Crystal  Symmetry  Case  Theory  Volume [Å³/atom]  expt.
MgCd3Se2Te2  #156  -  GGA-PBE  32  -
CaZn2NSb  #47  at 3 GPa  GGA-PBEsol  17  -
Ti3MoCN3  Amm2  -  MACE-MPA-0 (machine-learned potential)  10  -
PtCuAl  P3m1  -  GGA-PBE  14  -
ZrTa2WC4  Cmmm  +1% biaxial strain in the (010) plane  WC  11  -
intermetallic Fe5Ni3  #5  under uniaxial strain of -3% in the [010] direction  GGA-PBEsol  11  -
HfSi5C6  #146  -  GGA-PBE  11  -
SnSiO4  #14  biaxially strained by +1.2% in the (001) plane  PET-OMAD-S (machine-learned potential)  10  -
WN  P63mc  -  r²SCAN  12  WN (P-6m2): volume = 10.23 Å³/atom (diffraction)
magnesium cadmium oxide (MgCd3O4)  #156  -  MACE-MPA-0 (machine-learned potential)  16  -
SnZrSi2O8  #119  -  SevenNet-l3i5 (machine-learned potential)  11  -
Sr2Hf2O5Te  #97  at 4 GPa  PET-MAD-S 1.6 (machine-learned potential)  16  -